TiAl6 (C2/m), (100) surface, 14.2 Å film
functional: EAM (force field)
surface energy: 0.88 J/m2

AgCuO4Sr2 (P4/mmm, no. 123)
functional: LDA
volume: 13.3 Å³/atom

B2Ba2CaS6 (C2/m, no. 12), (100) facet, 14.9 Å film
functional: r2SCAN
surface energy: 0.53 J/m2

Ag3Ba2MgZn4 (P-4m2, no. 115)
functional: LDA
density of states within about 0.4 eV of the Fermi level: 0.559 states/eV per atom

CoIr3 (Imm2, no. 44), (100) facet, 4.0 Å film
functional: HSE06
net moment: 1.00 μB/atom

hexagonal Mn3Sn
functional: r2SCAN
density of states within about 0.4 eV of the Fermi level: 0.743 states/eV per atom
spin polarisation near the Fermi level: -48.39 %
largest spin moment on one atom: 3.848 μB
experiment: ordered moment 2.54 μB (single crystal, for Mn, single-crystal neutron diffraction at 300 K)

HfZr3Cl8 (Cm)
functional: rVV10
remark: doubtful
hole mass (harmonic mean over directions): 0.665 m_e

NiSn2Y6 (P-62m, no. 189), Pb replacing Sn, 1 in 6
functional: r2SCAN
substitution energy: 0.29 eV

AgCl3K (C2/c, no. 15), neutral Ag vacancy, 30-atom cell
functional: PBEsol
remark: doubtful
net spin moment of the cell: 1 μB
largest spin moment on one atom: 0.132 μB

ordered Mg0.25Zn0.75S (P-43m, no. 215), Cl replacing S, 1 in 16
functional: LDA
remark: doubtful: it includes the strain energy of another functional's geometry
substitution energy: 1.74 eV

Ni2Cu2AlIn2 (Amm2)
functional: r2SCAN
remark: doubtful: the cell and its end members may not have kept one structure
energy of mixing from Ni2Cu2Al3 and Ni2Cu2In3 in the I4mm structure: 44.64 meV/atom

Nb9SeTe17 (Cm, no. 8)
functional: HSE06
density of states within about 0.4 eV of the Fermi level: 0.344 states/eV per atom

Co3FePd2 (P-3m1, no. 164), (10-10) facet, 6.8 Å film
functional: r2SCAN
work function: 4.65 eV

Co9Ta2W (P4/mmm, no. 123), neutral Ta vacancy, 48-atom cell, from the pure elements
functional: r2SCAN
remark: doubtful: the cells may be in different spin or electronic states, so their differences needn't come from the stated change
defect formation energy: 2.14 eV

beta-trilithium phosphate (Pmn2_1, no. 31), Br replacing O (site 3 of 3), 1 in 16
functional: optPBE-vdW
substitution energy: 6.27 eV

niobium gallium carbide MAX phase, (11-20) facet, 4.7 Å film
functional: PBEsol
surface energy: 2.66 J/m2